Ca3Ir4Si4 in I-43m, No. 217
functional: r²SCAN
a-axis lattice constant: 7.422 angstrom
measured: a = 7.417 Å (diffraction)

wurtzite AlN with Ca on 16.7% of the cation sites and Zr on 16.7% of the cation sites, (0001) film at -3% biaxial strain, one quasi-random Al32Ca8Zr8N48 cell
functional: LDA
remark: not checked against measurements
unit-cell parameter a: 3.187 angstrom
c-axis lattice constant: 5.254 angstrom